DFT results

We ran rVV10 on triclinic C4H6O2S2 in P-1 (under an applied pressure of 4.5 GPa) and found that its volume per atom is 9 Å^3/atom. In experiments on C4H6O2S2 (P-1) at ambient pressure, the volume is 10.92 Å³/atom (153 K, diffraction).
When monoclinic cadmium pyrotantalate in C2/m is calculated with DFT-HSE06, the volume per atom is 16 Å^3/atom. In experiments on Cd2Ta2O7 (Fd-3m), the volume is 12.71 Å³/atom (diffraction).
We ran r2SCAN+rVV10 on trigonal Ba3FeTa2O9 in P-3m1 (biaxially strained by +1.5% in the (0001) plane) and found that its volume per atom is 14 Å^3/atom.
When InGa3Al4N8 in P3m1 (at 6 GPa) is calculated with DFT-HSE06, the volume per atom is 11 Å^3/atom.
When Ni2AgS4 in P2/m is calculated with PET-OMat-S (machine-learned potential), the volume per atom is 17 Å^3/atom.
When Ti7NbS8 in P-6m2 is calculated with DFT-PBEsol, the volume per atom is 14 Å^3/atom.
When orthorhombic Cd8S3O2SeTe2 in Pmm2 is calculated with DFT-PBEsol, the volume per atom is 25 Å^3/atom.
We ran rev-vdW-DF2 on orthorhombic BiNS2F6 in Cmmm (remark: doubtful: two programs disagree under rev-vdW-DF2) and found that its volume per atom is 17 Å^3/atom.